{"formula": "HfMnRuTi", "sg": "P4mm, tetragonal", "xc": "r2SCAN+rVV10", "net magnetization [μB/atom]": 0.16}
{"formula": "CsNdS2", "sg": "P63/mmc", "xc": "WC", "net magnetization [μB/atom]": 0.75}
{"formula": "Mn3Si", "sg": "Fm-3m", "case": "-3.6% uniaxial strain along [001], other dimensions held", "xc": "AM05+SOC", "net magnetization [μB/atom]": 0.31}
{"formula": "Mn3Pb", "sg": "P63/mmc", "xc": "PBEsol+SOC", "net magnetization [μB/atom]": 2.72}
{"formula": "CoCu2", "sg": "C2/m, monoclinic", "xc": "LDA", "net magnetization [μB/atom]": 0.51}
{"formula": "CrIr2", "sg": "C2/m", "xc": "HSE06", "net magnetization [μB/atom]": 0.00}
{"formula": "AlCoIrZr", "sg": "F-43m, cubic", "case": "+2.4% biaxial strain in (001), no Poisson relaxation", "xc": "PBEsol+SOC", "net magnetization [μB/atom]": 0.25}
{"formula": "Ce2O2S", "sg": "P-3m1, trigonal", "xc": "mTASK", "net magnetization [μB/atom]": 0.40}
{"formula": "ErFe2Si2", "sg": "I4/mmm, tetragonal", "case": "-2% isotropic strain within the (001) plane", "xc": "HSE06", "net magnetization [μB/atom]": 1.03}
{"formula": "CrNY2", "sg": "C2/m, monoclinic", "xc": "r²SCAN", "net magnetization [μB/atom]": 0.77}
{"formula": "MoS4Te", "sg": "P2/m, monoclinic", "case": "+1% isotropic strain within the (100) plane", "xc": "optB88-vdW", "net magnetization [μB/atom]": 0.00}
{"formula": "ZnMnF6", "sg": "R-3", "xc": "HSE06", "net magnetization [μB/atom]": 0.38, "measured": "saturation moment per atom = 0.359 μB (LiSbF6 type, 4.2 K, magnetization vs 1/H)"}
{"formula": "MnO6Pd2Pt", "sg": "Cmmm, orthorhombic", "xc": "OFR2", "net magnetization [μB/atom]": 0.37}
{"formula": "1T-Se2V", "case": "ε = +2% along [0001], all other strain components zero", "xc": "AM05+SOC", "net magnetization [μB/atom]": 0.21}
{"formula": "CoPtNi2", "sg": "F222", "xc": "PBEsol", "net magnetization [μB/atom]": 0.85}
{"formula": "Tl2MnCl5Br", "sg": "I4mm", "xc": "SCAN+rVV10", "net magnetization [μB/atom]": 0.33}
{"formula": "Al3Li2NiY3", "sg": "P-62m, hexagonal", "xc": "HSE06", "net magnetization [μB/atom]": 0.19}
{"formula": "L21 AlCo2Nb", "case": "under +3% shear between [001] and [110]", "xc": "PBEsol+SOC", "net magnetization [μB/atom]": 0.50, "measured": "unstrained AlCo2Nb (Fm-3m): saturation moment per atom = 0.3375 μB"}
{"formula": "Br4CoF4Ni3", "sg": "Cm, monoclinic", "xc": "r2SCAN+rVV10", "remark": "not the ground state", "net magnetization [μB/atom]": 0.75}
{"formula": "TiV2SnS8", "sg": "P2/m", "xc": "mTASK", "net magnetization [μB/atom]": 0.17}
{"formula": "F2Fe2OSe2Sr2", "sg": "I4/mmm, tetragonal", "case": "at 4 GPa", "xc": "r²SCAN", "net magnetization [μB/atom]": 0.89}
{"formula": "L21 Co2MnSn", "case": "under +2.25% shear between [110] and [001]", "xc": "PBEsol", "net magnetization [μB/atom]": 1.25, "measured": "unstrained Co2MnSn (Fm-3m): saturation moment per atom = 1.27 μB (saturation magnetisation)"}
{"formula": "NiCuC4N4", "sg": "Cmcm", "xc": "r2SCAN+D3(BJ)", "net magnetization [μB/atom]": 0.10}
{"formula": "Fe6GeZn", "sg": "P4/mmm, tetragonal", "xc": "LDA", "net magnetization [μB/atom]": 1.68}